compound	symmetry	method	result	observed
AlGa$_4$N$_5$	R3m	rMS-RPBEl	calculated bandgap energy 2.1 eV	Al0.2Ga0.8N (alloy, wurtzite, P63mc): band gap 3.88 eV (film, 295 K, optical transmission)
In$_2$Si$_2$O$_7$ (indium disilicate)	C2/m	HSE06	E$_{form}$ -2.4 eV/atom	-